Simulation summary

Q: What does PET-OMat-S (machine-learned potential) give for intermetallic NbMo (Cmmm, no. 65)?
A: The lowest zone-center optical phonon frequency (negative if imaginary) is 181.2 cm⁻¹.

Task: estimate the r²SCAN result for intermetallic NiAl2 (Immm, no. 71) (biaxial ε∥ = -2.4%, (001) plane).
Answer: atomic volume 12.9 Å³/atom

Task: estimate the SevenNet-0 (machine-learned potential) result for ordered ZnSe0.5Te0.5 (P-6m2, no. 187).
Answer: atomic volume 22.0 Å³/atom

Q: What does GGA-PBE give for LaTi2S4I (P4/mmm, no. 123)?
A: The stiffness matrix element C33 is 69.50 GPa and the stiffness matrix element C44 is 15.79 GPa.

Task: estimate the CHGNet 0.3.0 (machine-learned potential) result for AgCrSe2 (R3m) (remark: without LO-TO splitting).
Answer: highest Γ-point phonon frequency 201 cm⁻¹
In experiments on it, the highest zone-centre phonon is 263.7 cm⁻¹ (single crystal, in the basal plane, 14 K, infrared reflectivity).

Task: estimate the GGA-PBEsol result for titanium dioxide (TiO2) (Fd-3m, no. 227).
Answer: calculated Eg^dir 1.798 eV
When TiO2 (anatase, I41/amd) is measured, the smallest direct gap is 3.5 eV.

Task: estimate the MACE-MPA-0 (machine-learned potential) result for Hf2Si2SeS (P4mm).
Answer: stiffness matrix element C44 100.8 GPa, Poisson's ratio from the Hill-averaged bulk and shear moduli 0.219, vL (polycrystal) 5.475 km s⁻¹, S-wave velocity of the polycrystalline material 3.284 km s⁻¹ and Debye temperature from elastic wave velocities 418.0 K

Task: estimate the PBE+U result for gadolinium oxyselenide (Gd2O2Se) (P-3m1, no. 164) (under uniaxial strain of -0.75% in the [0001] direction).
Answer: net magnetization 2.80 μ_B/atom

Q: What does HSE06 give for cubic perovskite lead metastannate (Pm-3m, no. 221) (external pressure of 2.5 GPa)?
A: The calculated Eg^dir is 4.162 eV.
When PbSnO3 (Fd-3m) at ambient pressure is measured, the band gap is 2.8 eV (powder, UV-vis diffuse reflectance).

Task: estimate the GGA-PBEsol result for ordered In0.25Ga0.5Al0.25P (P-4m2, no. 115) (under uniaxial strain of +4.5% in the [001] direction) (remark: doubtful).
Answer: static εr 13.1

Task: estimate the MACE-MPA-0+D3(BJ) (machine-learned potential) result for indium arsenide (InAs) (P63mc, no. 186) (with the lattice vectors of InP).
Answer: Voigt–Reuss–Hill shear modulus 17.52 GPa, polycrystalline Young's modulus (Hill) 49.26 GPa, stiffness matrix element C11 110.6 GPa, stiffness matrix element C12 86.78 GPa, stiffness matrix element C13 61.32 GPa and stiffness matrix element C33 147.4 GPa
Experimentally, unstrained InAs (F-43m) has a shear modulus of 28 GPa and a Young's modulus of 74 GPa.

Q: What does LAK give for intermetallic TaRuCo2 (P4/mmm, no. 123) (sheared by +4.5% between the [001] and [110] axes)?
A: The density of electronic states g(E) within roughly 0.2 eV on either side of the Fermi level is 0.846 states/eV per atom, the Fermi velocity averaged over the Fermi surface is 3.368 10⁵ m/s, the total energy per atom referenced to zero strain is 14.50 meV/atom and the shear stress is 7.795 GPa.

Task: estimate the SevenNet-l3i5 (machine-learned potential) result for intermetallic AgAl3 (C2/m, no. 12) (biaxial ε∥ = -0.8%, (001) plane).
Answer: total energy per atom referenced to zero strain 0.327 meV/atom and ⟨σ∥⟩ (tension positive) -0.387 GPa

Q: What does r²SCAN give for intermetallic MoCoZn2 (P4/mmm, no. 123)?
A: The density of electronic states g(E) within roughly 0.2 eV on either side of the Fermi level is 0.419 states/eV per atom, the Fermi velocity averaged over the Fermi surface is 5.224 10⁵ m/s, the spin polarization ratio near the Fermi energy is -13.54 % and the highest spin moment of any atom is 1.762 μB.

Task: estimate the PET-OMat-S (machine-learned potential) result for intermetallic IrNi2AgAl4 (P4/mmm, no. 123).
Answer: atomic volume 13.6 Å³/atom

Q: What does GGA-PBEsol give for monoclinic lithium metavanadate (under uniaxial strain of -3% in the [001] direction)?
A: The cell parameter a is 10.28 Å, the length of lattice vector b is 8.424 Å, the c lattice constant is 5.651 Å, the calculated density is 3.085 g/cm^3, the avg. NN distance rNN is 1.739 Å and the minimum distance from Li to its nearest neighbors is 1.975 Å.
Experimentally, LiVO3 (C2/c) has a = 10.155, b = 8.421, c = 5.881 Å (powder XRD, on the paper's own axes). Experimentally, unstrained LiVO3 (C2/c) has a density of 3.005 g/cm³ (single crystal, Archimedes).

Q: What does GGA-PBEsol give for Zn3InAlO6 (R3m) (+2% uniaxial strain along [0001], other dimensions held)?
A: The total energy per atom referenced to zero strain is 3.808 meV/atom and the σ_uniaxial (tensile > 0) is 5.256 GPa.

Q: What does PET-MAD-S 1.6 (machine-learned potential) give for ordered PtGe0.5Si0.5 (Pmn21, no. 31) (biaxial ε∥ = +1.5%, (010) plane)?
A: The atomic volume is 16.0 Å³/atom.

Q: What does GGA-PBE give for Na3ScF2I4 (I4/mmm, no. 139) (remark: doubtful)?
A: The CBM effective mass is 3.05 mₑ.

Q: What does GGA-PBE give for indium manganese fluoride (InMnF3) (R3m, no. 160) (remark: doubtful)?
A: The hole conductivity effective mass (directional harmonic mean) is 1.431 mₑ.

Q: What does r²SCAN give for Pt6PbSb (P4/mmm) (+1.5% uniaxial strain along [110])?
A: The atomic volume is 16.9 Å³/atom.

Task: estimate the HSE06 result for BiSb3Se3Te3 (R3m, no. 160) (biaxial ε∥ = +2.4%, (001) plane) (remark: doubtful: the step to a band edge, which was taken from another method's bands, may not hold here).
Answer: calculated VBM–CBM gap 0.17 eV

Q: What does PBE+D3(BJ) give for BiSbSe3 (R3m, no. 160) (biaxial ε∥ = +1%, (0001) plane)?
A: The (0001) out-of-plane strain is -1.077 %.

Q: What does GFN1-xTB (tight binding) give for SiSn (R-3m)?
A: The atomic volume is 26.4 Å³/atom.